Crystal & Space group & System & Method & Remark & Result & experimental value \\
\hline
hexagonal Ti₃Al₃C₅ & P6₃/mmc, hexagonal & P = 5 GPa & vdW-DF-C09 & - & density of states N(E) averaged over approximately E_F ± 0.4 eV 0.128 states/eV per atom & - \\
B1 magnesium oxide & - & - & optB88-vdW & - & incompressibility 153 GPa & bulk modulus 162 GPa (periclase, 298 K) \\
Sb2Te3 & R-3m & - & CHGNet 0.3.0+D3(BJ) (machine-learned potential) & - & average volume per atom 31.6 Å³/atom & volume 31.97 Å³/atom (302 K, diffraction) \\
monoclinic GaNbSe₄ & P2/m, monoclinic & +1.6% (100) biaxial strain, out-of-plane dimension fixed & PBE+D3(BJ) & - & nearest-neighbor distance averaged over all atoms 2.567 Å; shortest center-to-vertex distance in the Ga coordination polyhedron 2.545 Å; maximum first-shell bond length around gallium 2.788 Å & - \\
hexagonal MoReS₂Se₂ & P6̄m2, hexagonal & - & r²SCAN & - & density of states N(E) averaged over approximately E_F ± 0.2 eV 0.473 states/eV per atom & - \\
cubic manganese (Mn) & Im3̄m, cubic & - & rev-vdW-DF2 & - & density of states N(E) averaged over approximately E_F ± 0.2 eV 2.050 states/eV per atom; average band velocity magnitude at E_F 2.785 10⁵ m/s; spin polarization near the Fermi level 40.97 %; isotropic shear modulus μ (Hill approximation) 47.98 GPa; Hill Young's modulus E_H 134.8 GPa; c11 245.2 GPa & Mn (cubic): Young's modulus 201 GPa; Mn (α, complex cubic, I-43m): shear modulus 77.6 GPa \\
tin monoxide (SnO) & - & two-dimensional structure, isotropic in-plane strain of +4% & GGA-PBEsol & - & ionization potential (IP) 5.26 eV & - \\
monoclinic SbNb₂PO₁₀ & Pm, monoclinic & - & r²SCAN & doubtful & harmonic mean of the directional hole effective masses 4.967 m_e & - \\
O3-lithium cobalt oxide & - & biaxial ε_∥ = -0.5%, (112̄0) plane & GGA-PBEsol & - & computed band-gap energy 0.97 eV & - \\
In₃Ga₅Se₈ & - & two-dimensional structure, isotropic in-plane strain of -1% & DFT-LDA & - & harmonic mean of the directional hole effective masses 2.164 m_e; strain energy 1.943 meV per atom; average in-plane stress σ_2D (+ tensile, − compressive) -0.927 N/m & - \\
LiAlS2 & P3m1 & -1.5% biaxial strain in the (0001) plane & PET-OMat-S (machine-learned potential) & - & lowest zone-centre optic mode frequency (negative when imaginary) 88.28 1/cm & - \\
perovskite potassium zinc fluoride & - & -1.5% strain applied along the [001] axis & GGA-PBEsol & - & average volume per atom 13.2 Å³/atom & unstrained KZnF3 (Pm-3m): volume 13.29 Å³/atom (diffraction) \\
NbSe2 & - & sheet, -2.4% biaxial strain in its plane & GGA-PBEsol & - & work function Φ 5.47 eV & - \\
cubic AlGa₃P₄ & P4̄3m, cubic & biaxial ε_∥ = +1.2%, (001) plane & r²SCAN & - & harmonic mean of the directional hole effective masses 0.256 m_e; strain energy 2.614 meV per atom; mean in-plane stress (negative in compression) 1.697 GPa & - \\
V6BiSb & P-6m2 & - & rSCAN & doubtful: it includes the strain energy of another functional's geometry & ΔE_f -0.01 eV per atom & - \\
rhombohedral PbZnTe₂ & R3̄m, rhombohedral & - & GGA-PBE & - & average volume per atom 29.3 Å³/atom & - \\
tetragonal tantalum arsenide (TaAs) & I4₁md, tetragonal & biaxial ε_∥ = -1%, (001) plane & GGA-PBE & - & average volume per atom 17.4 Å³/atom & - \\
cubic tungsten dinitride (WN₂) & Fd3̄m, cubic & +1.5% strain applied along the [001] axis & GGA-PBEsol & doubtful & harmonic mean of the directional hole effective masses 0.207 m_e & - \\
trigonal InGaAlP₃ & P3m1, trigonal & - & GGA-PBE & - & volumetric mass density 3.721 g cm⁻³; nearest-neighbor distance averaged over all atoms 2.411 Å; a-axis length 3.995 Å; c-axis length 9.827 Å; average distance from the P site to its 4 nearest neighbors 2.452 Å & - \\
orthorhombic Fe₂PtPd & Pmmm, orthorhombic & - & MACE-MPA-0 (machine-learned potential) & - & lowest zone-centre optic mode frequency (negative when imaginary) 92.90 1/cm & - \\
Ti2Ga2SnGe & P4mm & -0.5% uniaxial strain along [110] & GGA-PBEsol & - & a-axis length 4.025 Å; c-axis length 6.492 Å; volumetric mass density 6.734 g cm⁻³; nearest-neighbor distance averaged over all atoms 2.648 Å; shortest center-to-vertex distance in the Ti coordination polyhedron 2.728 Å; maximum first-shell bond length around titanium 2.871 Å & - \\
WMo3N4 & P-3m1 & +4.5% biaxial strain in the (0001) plane & GGA-PBE & - & a-axis length 2.984 Å; c-axis length 11.18 Å; volumetric mass density 10.17 g cm⁻³; nearest-neighbor distance averaged over all atoms 2.204 Å; shortest center-to-vertex distance in the W coordination polyhedron 2.236 Å; maximum first-shell bond length around tungsten 2.236 Å & - \\
tetragonal Cd₃F₂Br₄ & I4/mmm, tetragonal & - & PET-OMat-S (machine-learned potential) & - & average volume per atom 31.7 Å³/atom & - \\
monoclinic Zn₂ScAl₃O₈ & Cm, monoclinic & - & revPBE & doubtful & harmonic mean of the directional hole effective masses 2.847 m_e & - \\